Calculated properties

crystal & symmetry & system & theory & remark & result & measured \\
\hline
rhombohedral V$_{4}$HfCN$_{4}$ & R3m, no. 160 & - & GGA-PBEsol & - & crystallographic density D$_{x}$ 8.196 g/cc; average nearest-neighbour interatomic distance 2.070 Å; lattice parameter a 2.970 Å; c lattice constant 35.83 Å; ⟨d⟩ from the V site to its 6 NNs 2.069 Å & - \\
monoclinic In$_{2}$Ni$_{3}$Pd$_{2}$ & C2/m, no. 12 & - & GGA-PBEsol & - & crystallographic density D$_{x}$ 10.38 g/cc; average nearest-neighbour interatomic distance 2.662 Å; lattice parameter a 8.566 Å; lattice constant b 3.802 Å; c lattice constant 6.135 Å; β angle of the conventional unit cell 97.79 deg & - \\
La2AgAuSn4 & Amm2 & - & r2SCAN meta-GGA & - & crystallographic density D$_{x}$ 8.481 g/cc; average nearest-neighbour interatomic distance 3.023 Å; lattice parameter a 7.557 Å; lattice constant b 4.599 Å; c lattice constant 11.91 Å; ⟨d⟩ from the Sn site to its 5 NNs 2.976 Å & - \\
Ta2Pt3 & Immm & - & r2SCAN meta-GGA & - & crystallographic density D$_{x}$ 19.58 g/cc; average nearest-neighbour interatomic distance 2.774 Å; lattice parameter a 2.808 Å; lattice constant b 4.000 Å; c lattice constant 14.30 Å; ⟨d⟩ from the Ta site to its 12 NNs 2.839 Å & - \\
Hf2AlC MAX phase & P63/mmc & - & r2SCAN meta-GGA & - & crystallographic density D$_{x}$ 9.936 g/cc; average nearest-neighbour interatomic distance 2.446 Å; lattice parameter a 3.264 Å; c lattice constant 14.34 Å; ⟨d⟩ from the Hf site to its 3 NNs 2.261 Å & density 9.94 g/cm³ (theoretical density from lattice parameters), a = 3.276, c = 14.363 Å \\
orthorhombic Bi$_{3}$La$_{4}$Te & Pmmm, no. 47 & - & r2SCAN meta-GGA & - & crystallographic density D$_{x}$ 7.501 g/cc; average nearest-neighbour interatomic distance 3.297 Å & - \\
trigonal V$_{2}$W$_{2}$SSe$_{7}$ & P3m1, no. 156 & - & r²SCAN+D3(BJ) & - & crystallographic density D$_{x}$ 7.273 g/cc; average nearest-neighbour interatomic distance 2.487 Å; lattice parameter a 3.295 Å; c lattice constant 25.61 Å; ⟨d⟩ from the W site to its 6 NNs 2.529 Å & - \\
BaRuO3 & P21/m & - & HSE06 hybrid DFT & - & crystallographic density D$_{x}$ 6.921 g/cc; average nearest-neighbour interatomic distance 2.062 Å; lattice parameter a 6.440 Å; lattice constant b 3.233 Å; c lattice constant 6.845 Å; β angle of the conventional unit cell 105.4 deg & - \\
rhombohedral GaIn$_{6}$As$_{7}$ & R3, no. 146 & - & r2SCAN meta-GGA & - & crystallographic density D$_{x}$ 5.516 g/cc; average nearest-neighbour interatomic distance 2.577 Å; lattice parameter a 11.30 Å; c lattice constant 10.47 Å; ⟨d⟩ from the As site to its 4 NNs 2.618 Å & - \\
cubic calcium tin oxide & - & - & HSE06 hybrid DFT & - & crystallographic density D$_{x}$ 5.314 g/cc; average nearest-neighbour interatomic distance 2.173 Å; lattice parameter a 4.013 Å; ⟨d⟩ from the Sn site to its 6 NNs 2.006 Å & a = 3.8 Å (diffraction); CaSnO3 (perovskite type, Pnma): density 5.572 g/cm³ (X-ray cell volume) \\
tetragonal CoNi$_{2}$Mn & I4/mmm, no. 139 & - & GGA-PBEsol & - & crystallographic density D$_{x}$ 9.035 g/cc; average nearest-neighbour interatomic distance 2.445 Å; lattice parameter a 3.458 Å; c lattice constant 7.111 Å; ⟨d⟩ from the Ni site to its 12 NNs 2.468 Å & - \\
trigonal SrTiP2O8 & P-3m1 & - & HSE06 hybrid DFT & - & crystallographic density D$_{x}$ 3.425 g/cc; average nearest-neighbour interatomic distance 1.656 Å; lattice parameter a 5.113 Å; c lattice constant 6.969 Å; ⟨d⟩ from the Ti site to its 6 NNs 1.920 Å & SrTiP2O8 (C2/c): density 3.492 g/cm³ (single crystal, 298 K, X-ray density, single-crystal X-ray diffraction) \\
orthorhombic In$_{2}$Fe & Fddd, no. 70 & - & GGA-PBEsol & not the ground state & crystallographic density D$_{x}$ 8.637 g/cc; average nearest-neighbour interatomic distance 2.730 Å; lattice parameter a 5.349 Å; lattice constant b 8.898 Å; c lattice constant 9.226 Å; ⟨d⟩ from the In site to its 10 NNs 2.939 Å & - \\
tetragonal NiFeYBaO$_{5}$ & P4mm, no. 99 & - & r2SCAN meta-GGA & - & crystallographic density D$_{x}$ 6.123 g/cc; average nearest-neighbour interatomic distance 2.093 Å; lattice parameter a 3.897 Å; c lattice constant 7.514 Å; ⟨d⟩ from the Fe site to its 5 NNs 1.975 Å & - \\
monoclinic Al$_{4}$SeS$_{3}$ & Cm, no. 8 & - & rev-vdW-DF2 & - & crystallographic density D$_{x}$ 2.586 g/cc; average nearest-neighbour interatomic distance 2.345 Å; lattice parameter a 16.08 Å; lattice constant b 3.630 Å; c lattice constant 6.282 Å; β angle of the conventional unit cell 97.41 deg & - \\
triclinic CoFeLa$_{6}$C$_{8}$ & P-1, no. 2 & - & GGA-PBEsol & - & crystallographic density D$_{x}$ 6.606 g/cc; average nearest-neighbour interatomic distance 1.885 Å; lattice parameter a 5.696 Å; lattice constant b 5.703 Å; c lattice constant 8.462 Å; average La-site bond length (first coordination sphere) 2.983 Å & - \\
tetragonal GaNa$_{2}$BO$_{4}$ & I-4, no. 82 & - & GGA-PBEsol & - & crystallographic density D$_{x}$ 3.707 g/cc; average nearest-neighbour interatomic distance 1.749 Å; lattice parameter a 4.939 Å; c lattice constant 6.996 Å; ⟨d⟩ from the Ga site to its 4 NNs 1.849 Å & - \\
tetragonal CoFeV$_{2}$Ta$_{4}$ & P4/mmm, no. 123 & - & GGA-PBEsol & - & crystallographic density D$_{x}$ 13.48 g/cc; average nearest-neighbour interatomic distance 2.652 Å; lattice parameter a 3.077 Å; c lattice constant 24.48 Å; ⟨d⟩ from the Co site to its 8 NNs 2.644 Å & - \\
monoclinic AlSI & P2$_{1}$/m, no. 11 & - & r²SCAN+D3(BJ) & - & crystallographic density D$_{x}$ 3.398 g/cc; average nearest-neighbour interatomic distance 2.359 Å; lattice parameter a 4.988 Å; lattice constant b 3.831 Å; c lattice constant 9.514 Å; β angle of the conventional unit cell 91.05 deg & - \\
TiCoNiAl & P4/nmm & - & GGA-PBEsol & - & crystallographic density D$_{x}$ 6.508 g/cc; average nearest-neighbour interatomic distance 2.474 Å & - \\
triclinic SnIn$_{2}$CdAs$_{3}$P & P1, no. 1 & - & r2SCAN meta-GGA & - & crystallographic density D$_{x}$ 5.359 g/cc; average nearest-neighbour interatomic distance 2.585 Å; lattice parameter a 7.393 Å; lattice constant b 7.404 Å; c lattice constant 8.583 Å & - \\
tetragonal Mn$_{2}$TiP$_{2}$ & I4/mmm, no. 139 & - & GGA-PBEsol & - & crystallographic density D$_{x}$ 5.937 g/cc; average nearest-neighbour interatomic distance 2.306 Å; lattice parameter a 3.739 Å; c lattice constant 8.789 Å; ⟨d⟩ from the Ti site to its 16 NNs 2.875 Å & - \\
VC & P63/mmc & started as NiAs type & GGA-PBEsol & - & crystallographic density D$_{x}$ 5.693 g/cc; average nearest-neighbour interatomic distance 2.097 Å; lattice parameter a 2.884 Å; c lattice constant 5.097 Å; closest interatomic contact involving vanadium 2.097 Å & VC (Fm-3m): density 5700 kg/m³ \\
orthorhombic SnCd$_{2}$MgS$_{4}$ & Imm2, no. 44 & - & r²SCAN+rVV10 & - & crystallographic density D$_{x}$ 4.092 g/cc; average nearest-neighbour interatomic distance 2.543 Å; lattice parameter a 7.055 Å; lattice constant b 7.057 Å; c lattice constant 8.087 Å; ⟨d⟩ from the S site to its 4 NNs 2.601 Å & - \\